Computed values

trigonal ordered MoSe0.5S1.5 [P3m1, trigonal] by r2SCAN+rVV10 => shear modulus G 39 GPa, elastic modulus (E) 94 GPa
M'-YTaO4 [P2/c, monoclinic] by r2SCAN => shear modulus G 76 GPa, elastic modulus (E) 197 GPa; vs experiment: YTaO4 (P2/c): Young's modulus 182 GPa (film, nanoindentation)
hexagonal K2Se2 [P-62m, hexagonal] by r2SCAN => shear modulus G 9 GPa, elastic modulus (E) 24 GPa
orthorhombic V2O3 [Ibca, orthorhombic] by r2SCAN+U => shear modulus G 87 GPa, elastic modulus (E) 229 GPa; vs experiment: V2O3 (α-Al2O3 type (trigonal), R-3c): shear modulus 80.18 GPa (single crystal, 273 K, Hill average, ultrasonic pulse)
full-Heusler Co2FeGe by r2SCAN => shear modulus G 102 GPa, elastic modulus (E) 265 GPa
tetragonal CuAl2AsSe2 [I-4m2, tetragonal] by r2SCAN => shear modulus G 35 GPa, elastic modulus (E) 90 GPa
cubic Zr3MoN4 [Pm-3m, cubic] by r2SCAN => shear modulus G 142 GPa, elastic modulus (E) 361 GPa
monoclinic AcVO4 [P21/c, monoclinic] by r2SCAN+U => shear modulus G 41 GPa, elastic modulus (E) 109 GPa